{"formula": "In2Ga3P2As3", "sg": "Cm", "case": "+1.5% biaxial strain in the (010) plane", "xc": "HSE06@PBE", "computed bandgap [eV]": 0.9}
{"formula": "Al2 Ta1 Ti1", "sg": "No. 10", "xc": "DFT (LDA)", "cell volume per atom [Å3/atom]": 16}
{"formula": "As1 Sb1 Se1 Te2", "sg": "No. 44", "xc": "DFT-PBE", "density of states within about 0.2 eV of the Fermi energy [states/eV per atom]": 0.618}
{"formula": "C3 Hf3 N1 Ti1", "sg": "No. 160", "xc": "DFT (LDA)", "density of states within about 0.2 eV of the Fermi energy [states/eV per atom]": 0.194}
{"formula": "Co2 Fe1 Ni1", "sg": "No. 123", "xc": "optB88-vdW", "density of states within about 0.2 eV of the Fermi energy [states/eV per atom]": 0.943, "Fermi-surface average of v_F [10⁵ m/s]": 3.279, "spin polarisation near the Fermi level [%]": -61.21, "largest local magnetic moment (spin contribution) [Bohr magnetons]": 2.676}
{"formula": "Ba2ZrTiO6", "sg": "P4/mmm", "case": "+3% uniaxial strain along [110], other dimensions held", "xc": "revTPSS", "remark": "doubtful", "harmonic mean of the directional hole effective masses [m0]": 1.296}
{"formula": "gamma′-TaCo3", "xc": "AM05", "density of states within about 0.2 eV of the Fermi energy [states/eV per atom]": 1.013, "Fermi-surface average of v_F [10⁵ m/s]": 2.491}
{"formula": "ordered Ga0.8Al0.2As", "sg": "No. 82", "xc": "PET-OMat-S (machine-learned potential)", "remark": "without LO-TO splitting", "top zone-centre optical mode [cm⁻¹]": 334}
{"formula": "α-tungsten", "xc": "DFT (LDA)", "cell volume per atom [Å3/atom]": 16, "lab value": "volume 15.85 Å³/atom (diffraction)"}
{"formula": "Au2 Fe2 Ho3 Sm5", "sg": "No. 216", "xc": "DFT-PBE", "cell volume per atom [Å3/atom]": 25}
{"formula": "Mo4 Si8 Ti3 Zr1", "sg": "No. 5", "case": "-2.25% uniaxial strain along [100], other dimensions held", "xc": "DFT-PBE", "computed bandgap [eV]": 0.0}
{"formula": "Ca7 La1", "sg": "No. 187", "case": "-1% biaxial strain in the (0001) plane", "xc": "DFT-PBEsol", "density of states within about 0.2 eV of the Fermi energy [states/eV per atom]": 1.484, "strain energy [meV per atom]": 1.642, "average in-plane stress (σ_xx + σ_yy)/2 (tensile > 0) [GPa]": -0.514}
{"formula": "ordered Cd0.5Hg0.5Se", "sg": "No. 156", "case": "+0.75% uniaxial strain along [1-100]", "xc": "Stillinger-Weber (force field)", "lowest optical-branch frequency at the BZ center (negative for an imaginary mode) [cm⁻¹]": 58.59}
{"formula": "Al4 S2 Se1 Te1", "sg": "No. 156", "xc": "PBE+D3(BJ)", "harmonic mean of the directional hole effective masses [m0]": 0.304, "Hill shear modulus [GPa]": 19.47, "Hill Young's modulus E_H [GPa]": 48.43, "C11 [GPa]": 94.46, "C12 [GPa]": 24.71}
{"formula": "hafnium monosilicide (HfSi)", "sg": "No. 63", "xc": "DFT (r2SCAN)", "density of states within about 0.4 eV of the Fermi energy [states/eV per atom]": 0.305}
{"formula": "Hf1 N8 Ti1 Zr6", "sg": "No. 10", "case": "+3% uniaxial strain along [010]", "xc": "DFT (LDA)", "density of states within about 0.4 eV of the Fermi energy [states/eV per atom]": 0.350}
{"formula": "Na2 O3 Ti1", "sg": "No. 71", "xc": "DFT-PBEsol", "elastic Debye temperature θ_D [K]": 702.5}
{"formula": "Co1 Si1 V1", "sg": "No. 216", "case": "+2% biaxial strain in the (001) plane", "xc": "PET-OMat-S (machine-learned potential)", "strain energy [meV per atom]": 10.69, "average in-plane stress (σ_xx + σ_yy)/2 (tensile > 0) [GPa]": 6.416}
{"formula": "Al1 B1 Sb2", "sg": "No. 115", "case": "+1.2% uniaxial strain along [110]", "xc": "DFT-PBE", "a-axis length [angstrom]": 4.045, "cell parameter along the c axis [angstrom]": 5.912, "theoretical density [g cm⁻³]": 4.830, "average nearest-neighbor distance [angstrom]": 2.448, "shortest center-to-vertex distance in the B coordination polyhedron [angstrom]": 2.385, "maximum first-shell B–neighbour separation r_max [angstrom]": 2.385}
{"formula": "HfZr3O8", "sg": "P-4m2", "case": "-1.6% biaxial strain in the (001) plane", "xc": "DFT-PBEsol", "a-axis length [angstrom]": 3.522, "cell parameter along the c axis [angstrom]": 10.42, "theoretical density [g cm⁻³]": 7.454, "average nearest-neighbor distance [angstrom]": 2.056, "shortest center-to-vertex distance in the Zr coordination polyhedron [angstrom]": 2.057, "maximum first-shell Zr–neighbour separation r_max [angstrom]": 2.059}
{"formula": "Mo1 N3 Zr2", "sg": "No. 164", "xc": "DFT-PBEsol", "cell volume per atom [Å3/atom]": 11}
{"formula": "Au10 Bi1 In1", "sg": "No. 5", "xc": "DFT (r2SCAN)", "density of states within about 0.4 eV of the Fermi energy [states/eV per atom]": 0.281}
{"formula": "CuPt-ordered GaP0.5As0.5", "xc": "rSCAN", "cell volume per atom [Å3/atom]": 22}
{"formula": "Fe1 Ge1 Ir1 V1", "sg": "No. 216", "xc": "SevenNet-l3i5 (machine-learned potential)", "remark": "not the ground state", "cell volume per atom [Å3/atom]": 13}